Computed values

SevenNet-l3i5 (machine-learned potential) predicts that cubic Ba2TiSnO6 [Fm-3m] (under biaxial strain of -1.5% in the (001) plane) has an average volume per atom of 13.6 Å^3/atom. PET-OMat-S (machine-learned potential) predicts that tetragonal UCoGa5 [P4/mmm] (uniaxial strain ε = +3% along [001]) has an average volume per atom of 17.6 Å^3/atom. In the lab, unstrained UCoGa5 (P4/mmm) shows a volume of 17.21 Å³/atom (diffraction).